First-principles data

compound	symmetry	case	theory	remark	result	experiment
Pb₂SnTiO₆	R3m, no. 160	-	AM05	-	hole effective mass (harmonic mean over directions) 0.748 mₑ	-
lead zirconate titanate 50/50	Pmm2, no. 25	-	DFT-LDA	doubtful	effective mass of electrons 0.86 mₑ	-
SrSnTi2Se6	P4/mmm	at 4.5 GPa	GGA-PBE	doubtful	density of states within about 0.2 eV of the Fermi energy 0.343 states/eV per atom	-
Sn₂HfTe₄Se₂	-	two-dimensional (2D) nanosheet, on the lattice of Sn2GeTe4Se2	DFT-LDA	-	electron work function 5.46 eV	-
Cs₄Au₆S₅	P31m, no. 157	-	PBEsol+D3(BJ)	doubtful: it relaxed to a cell whose proportions differ from the given one's by over 8%	hole effective mass (harmonic mean over directions) 1.406 mₑ	-
AuCu3-type YSn₃	Pm3̄m, no. 221	-	r²SCAN	-	ρ_calc 7.130 g cm⁻³; average nearest-neighbor distance ⟨dNN⟩ 3.321 Å; a-axis lattice constant 4.697 Å; mean distance between the tin site and the 12 closest atoms 3.321 Å	a = 4.667 Å (experimental value quoted from Kawashima et al.)
ZrSSe	P3m1, no. 156	-	DFT-LDA	-	calculated smallest valence-to-conduction band gap at the same k-point 1.106 eV	-
PbCdS2	P3m1	on the lattice of PbCdSe2	r²SCAN	doubtful	hole effective mass (harmonic mean over directions) 0.910 mₑ	-
Cs2InAlH6	Fm-3m	-	HSE03	-	calculated E_gap 0.75 eV	-
Zr₃Ge₃N₈	R3, no. 146	-	PET-OMat-S (machine-learned potential)	without LO-TO splitting	highest-frequency Γ mode without LO–TO splitting 790 cm^-1	-
beta-trigermanium tetranitride	-	-	r²SCAN	-	softest optical mode frequency at q = 0 (negative if unstable) 112.6 cm^-1; average electronic part of the relative permittivity 4.774	-
Mo₂SSe₃	P3m1, no. 156	-	rSCAN	-	effective mass of electrons 0.71 mₑ	-
Sn₂SSe₃	P3̄m1, no. 164	P-3m1 order with 25% unlike pairs	DFT-LDA	-	ΔE vs. P3m1 order 0.264 meV atom⁻¹	-
θ-aluminum(III) oxide	C2/m, no. 12	-	SCAN	-	effective mass of electrons 0.39 mₑ	-
CdMgCl4	C2/m	-	PET-OMAD-S+D3(BJ) (machine-learned potential)	-	cell volume per atom 22.2 Å3/atom	-
L12 Pt3Mn	Pm-3m	-	r²SCAN	-	density of states within about 0.2 eV of the Fermi energy 0.677 states/eV per atom; electron spin polarization in an energy window around EF 16.74 %; maximum spin magnetic moment on a single atom 4.077 μB	ordered moment 3.64 μB (Cu3Au type, for Mn)
GeSiO₄	C2, no. 5	+1.2% uniaxial strain along [100]	SevenNet-l3i5 (machine-learned potential)	-	cell volume per atom 16.5 Å3/atom	-
trirutile cobalt(II) tantalate	-	spins alternating (001) planes	r²SCAN	-	net spin moment 0.00 μ_B/atom	-
Ga₅ScN₆	P3m1, no. 156	-	GGA-PBE	-	ρ_calc 5.403 g cm⁻³; average nearest-neighbor distance ⟨dNN⟩ 1.983 Å; a-axis lattice constant 3.264 Å; c-axis lattice parameter 15.91 Å; mean distance between the scandium site and the 4 closest atoms 2.058 Å	-
WMoTe₄	P6̄m2, no. 187	-3% biaxial strain in the (0001) plane	PBE0@PBE	-	calculated smallest valence-to-conduction band gap at the same k-point 2.162 eV	-
W₃MoO₁₂	Amm2, no. 38	-	GGA-PBEsol	-	a-axis lattice constant 5.320 Å; unit-cell parameter b 10.64 Å; c-axis lattice parameter 7.874 Å; ρ_calc 6.255 g cm⁻³; average nearest-neighbor distance ⟨dNN⟩ 1.826 Å	-
In₃PAs₂	I4̄m2, no. 119	-1.5% biaxial strain in the (001) plane	GFN1-xTB (tight binding)	-	softest optical mode frequency at q = 0 (negative if unstable) 19.18 cm^-1	-
ScLuO3	P3m1	-	GGA-PBEsol	-	incompressibility 171 GPa	-
MgZnSn₂O₆	Cm, no. 8	-	rigid-ion Morse (force field)	-	cell volume per atom 12.0 Å3/atom	-